Al₂Cu₄Pt [R3m, no. 160], +0.8% uniaxial strain along [0001] by GGA-PBEsol -> atomic volume 13 Å³/atom
cubic BaTiO3 [Pm-3m] by GGA-PBEsol -> atomic volume 13 Å³/atom; vs observed: volume = 12.86 Å³/atom (diffraction)
MoTiP [Pmn2₁, no. 31] by GGA-PBEsol -> atomic volume 14 Å³/atom
Ge₅Si₃ [P3m1, no. 156] by GFN1-xTB (tight binding) -> atomic volume 23 Å³/atom
AlCu [R3̄m, no. 166] by DFT-LDA -> atomic volume 13 Å³/atom; vs observed: AlCu (C2/m): volume = 14.03 Å³/atom (diffraction)
Ni₂CoFe [Pmm2, no. 25], +0.5% uniaxial strain along [001] by GGA-PBE -> atomic volume 11 Å³/atom
elpasolite (AlNaK₂F₆) by r²SCAN -> atomic volume 13 Å³/atom; vs observed: volume = 13.36 Å³/atom (diffraction)
Hf2GeSiO8 [I-4], +0.8% biaxial strain in the (001) plane by SevenNet-l3i5 (machine-learned potential) -> atomic volume 10 Å³/atom
ZrVS4 [Pc], no spin by GGA-PBEsol -> atomic volume 17 Å³/atom
NaRbH₂O₂ [Pm, no. 6] by GGA-PBE -> atomic volume 17 Å³/atom
SnSe2 [I4/m] by GGA-PBEsol -> atomic volume 31 Å³/atom; vs observed: SnSe2 (P-3m1): volume = 25.64 Å³/atom (diffraction)
Ni₂AsBr [P4̄m2, no. 115], +2.4% uniaxial strain along [100] by r²SCAN -> atomic volume 19 Å³/atom
TiSnBa₂O₆ [Amm2, no. 38], +0.5% uniaxial strain along [001] by PET-OMAD-S (machine-learned potential) -> atomic volume 14 Å³/atom
Ge₂SSe [P2₁/m, no. 11], -1.5% uniaxial strain along [010] by DFT-LDA -> atomic volume 20 Å³/atom
LiAgClBr [P3m1, no. 156], +3% biaxial strain in the (10-10) plane by GGA-PBE -> atomic volume 27 Å³/atom
CrO [P4₂/mmc, no. 131], -1.6% biaxial strain in the (001) plane by r²SCAN -> atomic volume 11 Å³/atom
TaYO₄ [Cmmm, no. 65] by r²SCAN -> atomic volume 13 Å³/atom; vs observed: TaYO4 (P2/c): volume = 12.22 Å³/atom (diffraction)
AuCu3-type Sn₃La by r²SCAN -> atomic volume 28 Å³/atom; vs observed: volume = 27.17 Å³/atom (diffraction)
ZnCd₂SeTe₂ [Imm2, no. 44], +3% biaxial strain in the (100) plane by GGA-PBE -> atomic volume 33 Å³/atom
D023 MnPd3 [I4/mmm], spins alternating (001) planes by GGA-PBE -> atomic volume 15 Å³/atom; vs observed: MnPd3 (I4/mmm): volume = 14.83 Å³/atom (diffraction)
Sn₂Rb₂Cl₃I₃ [Pmmm, no. 47], at 1 GPa by GGA-PBE -> atomic volume 40 Å³/atom
Ta₂P₃ [Pnma, no. 62] by GGA-PBEsol -> atomic volume 16 Å³/atom
WNiPb₂O₆ [Fm3̄m, no. 225] by r²SCAN -> atomic volume 13 Å³/atom
HfNbO4 [P21/c] by r²SCAN -> atomic volume 12 Å³/atom